First-principles data

MgBr2 (magnesium dibromide), two-dimensional (2D) nanosheet | r2SCAN | theoretical direct gap E_g,dir: 5.268 eV
monoclinic Y2In3AlN6 (Cm, monoclinic) | mBJ | theoretical direct gap E_g,dir: 1.578 eV
monoclinic Sn3GeS8 (P2/m, monoclinic) | PBE0@PBE | theoretical direct gap E_g,dir: 2.476 eV
K5AgSe3 (P-62m) | HSE06@PBE | theoretical direct gap E_g,dir: 1.978 eV
CaCdCl4, sheet | PBE | theoretical direct gap E_g,dir: 4.116 eV
trigonal B3PAsSb (P3m1, trigonal) | GW (G₀W₀@PBE) | theoretical direct gap E_g,dir: 1.943 eV
Sb2Se3 (antimony(III) selenide), two-dimensional (2D) nanosheet | revPBE | theoretical direct gap E_g,dir: 0.924 eV
delafossite ScAgO2 | r2SCAN | theoretical direct gap E_g,dir: 3.231 eV
tetragonal Be3CaO4 (I-42m, tetragonal) | r2SCAN | theoretical direct gap E_g,dir: 5.773 eV
ZnTe (zinc telluride) | PBE0@PBE | theoretical direct gap E_g,dir: 2.636 eV [observed: band gap 2.28 eV (298 K)]
cubic MgPb2TeO6, +0.5% (001) biaxial strain | HSE06@PBE | theoretical direct gap E_g,dir: 3.890 eV
CuAu-ordered AlGaAs2 (P-4m2), +1.5% biaxial strain in the (110) plane | PBE+D3 | theoretical direct gap E_g,dir: 0.743 eV
In4AlAs5 (R3m), on the lattice of In4AlP5 | PBEsol | theoretical direct gap E_g,dir: 0.359 eV
trigonal Ga2AlAs3 (P3m1, trigonal), -1% [11-20] uniaxial strain | HSE06 | theoretical direct gap E_g,dir: 1.606 eV
tetragonal ZrGeO4 (zirconium orthogermanate) (I-4m2, tetragonal) | TASK | theoretical direct gap E_g,dir: 4.661 eV
NaZnAs (P4/nmm), +2.25% biaxial strain in the (001) plane, other dimensions held | LDA | theoretical direct gap E_g,dir: 0.497 eV
tetragonal LaLuAl2O6 (P4/mmm, tetragonal) | PBE | theoretical direct gap E_g,dir: 3.718 eV
rhombohedral HfSnO4 (R-3m, rhombohedral), under an applied pressure of 20 GPa | GLLB-SC | theoretical direct gap E_g,dir: 5.722 eV
Cd4SSe2Te (P3m1) | HSE06 | theoretical direct gap E_g,dir: 0.907 eV
trigonal AsCuS2 (P3m1, trigonal) | PBEsol | theoretical direct gap E_g,dir: 0.832 eV
monoclinic Mg2Zn2SeTe3 (Pm, monoclinic), +2% (001) biaxial strain | B3LYP | theoretical direct gap E_g,dir: 2.020 eV
monoclinic SnSSe (C2/m, monoclinic), +1% strain along the [010] axis, no transverse cell relaxation | PBE0@PBE | theoretical direct gap E_g,dir: 2.294 eV
W2Se3Te, two-dimensional (2D) nanosheet, uniaxial strain ε_yy = +2.25%, y in-plane and ⊥ shortest lattice vector | r2SCAN | theoretical direct gap E_g,dir: 1.404 eV
SrHF (F-43m), -1.5% biaxial strain in the (001) plane | GW (G₀W₀@PBE) | theoretical direct gap E_g,dir: 7.542 eV
wurtzite lithium iodide | GLLB-SC | theoretical direct gap E_g,dir: 7.351 eV [observed: LiI (P63mc): optical gap 6.12 eV (film, exciton spectrum)]
orthorhombic TaNbO5 (Pmm2, orthorhombic), shear strain of +1.2% between the [100] and [010] directions | HSE06@PBE | theoretical direct gap E_g,dir: 4.550 eV
monoclinic In2Si2O7 (indium pyrosilicate) (C2/m, monoclinic), -1% (001) biaxial strain | PBEsol | theoretical direct gap E_g,dir: 2.922 eV
trigonal ZnGeN2 (zinc germanium dinitride) (P3m1, trigonal), +2.4% [11-20] uniaxial strain | PBE (remark: doubtful: the gap is so narrow that the bands may be crossed or inverted) | theoretical direct gap E_g,dir: 0.047 eV [observed: unstrained ZnGeN2 (Pna21): band gap 3.2 eV (powder, diffuse reflectance at room temperature)]
monoclinic LaCuS2 (P2_1/c, monoclinic), under an applied pressure of 16 GPa | PBE | theoretical direct gap E_g,dir: 0.934 eV
BaSrHfZrO6 (P42/mmc) | HSE06 | theoretical direct gap E_g,dir: 4.967 eV
tetragonal Mg4NSbBr2 (I-4m2, tetragonal) | LDA (remark: doubtful: the gap is so narrow that the bands may be crossed or inverted) | theoretical direct gap E_g,dir: 0.261 eV
ZnSe (zinc(II) selenide) | GW (G₀W₀@PBE) | theoretical direct gap E_g,dir: 1.847 eV [observed: band gap 2.7 eV (p-type)]